Q: What does MACE-MPA-0 (machine-learned potential) give for cubic perovskite lead metastannate (remark: without LO-TO splitting)?
A: The highest-frequency Γ mode without LO–TO splitting is 624 cm^-1.

Q: What does MACE-MPA-0 (machine-learned potential) give for TiPt2Al3 in P-3m1 (remark: without LO-TO splitting)?
A: The highest-frequency Γ mode without LO–TO splitting is 295 cm^-1.

Task: estimate the Stillinger-Weber (force field) result for Cd<sub>3</sub>S<sub>3</sub>SeZn in Pm (remark: without LO-TO splitting).
Answer: highest-frequency Γ mode without LO–TO splitting 427 cm^-1

Q: What does PBE+D4 give for CuS in P42/mmc (remark: without LO-TO splitting)?
A: The highest-frequency Γ mode without LO–TO splitting is 353 cm^-1.
Experimentally, CuS (P63/mmc) has a highest zone-centre phonon of 475 cm⁻¹ (film, Raman spectroscopy).

Task: estimate the AM05 result for CuAu-ordered AsGa<sub>2</sub>Sb in P-4m2 (remark: without LO-TO splitting).
Answer: highest-frequency Γ mode without LO–TO splitting 237 cm^-1

Q: What does SevenNet-0 (machine-learned potential) give for Co<sub>3</sub>Cu<sub>3</sub>Fe<sub>2</sub> in P4mm (remark: without LO-TO splitting)?
A: The highest-frequency Γ mode without LO–TO splitting is 247 cm^-1.

Q: What does PBE+D3(BJ) give for HfSSe in P-3m1 (remark: without LO-TO splitting)?
A: The highest-frequency Γ mode without LO–TO splitting is 320 cm^-1.

Q: What does PET-OMAD-S (machine-learned potential) give for TaC (tantalum(IV) carbide) in P6<sub>3</sub>/mmc (remark: without LO-TO splitting)?
A: The highest-frequency Γ mode without LO–TO splitting is 687 cm^-1.

Q: What does MACE-MPA-0 (machine-learned potential) give for CuMnP in P4/nmm (remark: without LO-TO splitting)?
A: The highest-frequency Γ mode without LO–TO splitting is 351 cm^-1.

Q: What does MACE-MPA-0+D3(BJ) (machine-learned potential) give for IPZn<sub>2</sub> in P3m1 (remark: without LO-TO splitting)?
A: The highest-frequency Γ mode without LO–TO splitting is 342 cm^-1.

Q: What does MACE-MPA-0 (machine-learned potential) give for HgMgO<sub>2</sub> in P3m1 (remark: without LO-TO splitting)?
A: The highest-frequency Γ mode without LO–TO splitting is 536 cm^-1.

Q: What does Stillinger-Weber (force field) give for HgTe<sub>2</sub>Zn in P3m1 (+1.5% uniaxial strain along [0001], other dimensions held) (remark: without LO-TO splitting)?
A: The highest-frequency Γ mode without LO–TO splitting is 262 cm^-1.

Q: What does DFT (PBE) give for MgSnO<sub>3</sub> (magnesium metastannate) in R3c (-3% uniaxial strain along [0001]) (remark: doubtful; without LO-TO splitting)?
A: The highest-frequency Γ mode without LO–TO splitting is 627 cm^-1.

Q: What does GFN1-xTB (tight binding) give for Ga<sub>3</sub>InN<sub>4</sub> in P-4m2 (remark: without LO-TO splitting)?
A: The highest-frequency Γ mode without LO–TO splitting is 489 cm^-1.

Task: estimate the DFT (PBEsol) result for CaI<sub>2</sub> (calcium diiodide) in Pnnm (remark: without LO-TO splitting).
Answer: highest-frequency Γ mode without LO–TO splitting 194 cm^-1

Q: What does DFT (PBEsol) give for zincblende germanium carbide (+1% biaxial strain in the (001) plane) (remark: without LO-TO splitting)?
A: The highest-frequency Γ mode without LO–TO splitting is 651 cm^-1.

Task: estimate the DFT (PBEsol) result for MoTi in Cmmm (+3.38% shear strain between [100] and [010]) (remark: without LO-TO splitting).
Answer: highest-frequency Γ mode without LO–TO splitting 236 cm^-1

Q: What does MACE-MPA-0 (machine-learned potential) give for CoFeNi<sub>2</sub> in P4mm (remark: without LO-TO splitting)?
A: The highest-frequency Γ mode without LO–TO splitting is 248 cm^-1.

Task: estimate the DFT (PBEsol) result for wurtzite magnesium monosulfide (remark: without LO-TO splitting).
Answer: highest-frequency Γ mode without LO–TO splitting 339 cm^-1
Experimentally, MgS (Fm-3m) has a highest zone-centre phonon of 240 cm⁻¹ (infrared spectroscopy).

Q: What does GFN1-xTB (tight binding) give for SnSi11 in Cm (remark: without LO-TO splitting)?
A: The highest-frequency Γ mode without LO–TO splitting is 470 cm^-1.

Q: What does DFT (PBE) give for AgHfMgTl in F-43m (remark: without LO-TO splitting)?
A: The highest-frequency Γ mode without LO–TO splitting is 195 cm^-1.

Q: What does DFT (PBE) give for CsCl-type caesium auride in Pm-3m (-1.2% uniaxial strain along [001]) (remark: without LO-TO splitting)?
A: The highest-frequency Γ mode without LO–TO splitting is 48 cm^-1.

Q: What does DFT (PBE) give for PbSO<sub>4</sub> (plumbous sulfate) in Pmn2<sub>1</sub> (remark: without LO-TO splitting)?
A: The highest-frequency Γ mode without LO–TO splitting is 1065 cm^-1.
In the lab, PbSO4 (Pnma) shows a highest zone-centre phonon of 1157 cm⁻¹ (Raman).

Task: estimate the Stillinger-Weber (force field) result for HgCdSSe in Pmm2 (remark: without LO-TO splitting).
Answer: highest-frequency Γ mode without LO–TO splitting 354 cm^-1